SrCaTi2O6 in I-42m, -1.6% biaxial strain in the (001) plane by DFT-LDA (remark: doubtful) => electron effective mass 0.83 mₑ
Zr2TiGeO8 in Cm by r2SCAN meta-GGA => electron effective mass 1.59 mₑ
zinc-blende ZnS in F-43m, -0.8% uniaxial strain along [001] by DFT (PBE) => electron effective mass 0.17 mₑ; vs measured: unstrained ZnS (F-43m): electron mass 0.2 m_e (infrared cyclotron resonance in pulsed fields)
In2GaAlO6 in P-6m2 by vdW-DF-C09 => electron effective mass 0.22 mₑ
Na3V6N11 in P4bm, +2.4% biaxial strain in the (100) plane by DFT (PBEsol) => electron effective mass 1.52 mₑ
Sn3GeO8 in Cmmm, +1% uniaxial strain along [010] by DFT (PBEsol) => electron effective mass 0.18 mₑ
wurtzite ZnSe in P6_3mc, +0.75% biaxial strain in the (0001) plane by MS2 => electron effective mass 0.12 mₑ; vs measured: unstrained ZnSe (F-43m): electron mass 0.16 m_e (zone-centre band edge, estimated for 0 K)
MgZnO2 in Pmc2_1, -0.8% uniaxial strain along [100] by DFT (PBEsol) => electron effective mass 0.27 mₑ
Zn3Bi2S2Cl8 in C2/m by PBE+D3 => electron effective mass 0.74 mₑ
HfZrSnS6 in P3m1, -1% biaxial strain in the (0001) plane by DFT-LDA => electron effective mass 0.46 mₑ
In3AlO6 in R3 by DFT (PBE) => electron effective mass 0.21 mₑ
InGaAlN3 in Cm, +3% uniaxial strain along [100], other dimensions held by DFT (PBE) => electron effective mass 0.14 mₑ
LiHS in Pmc2_1 by r2SCAN meta-GGA => electron effective mass 0.49 mₑ
Sn2SO3 in R-3m by r2SCAN meta-GGA => electron effective mass 0.30 mₑ
GeSi3O8 in Cmmm, +0.8% biaxial strain in the (001) plane by DFT (PBEsol) => electron effective mass 0.42 mₑ
Sn2BiTaO6 in Fm-3m by DFT (PBE) (remark: doubtful: the gap is so narrow that the bands may be inverted) => electron effective mass 0.30 mₑ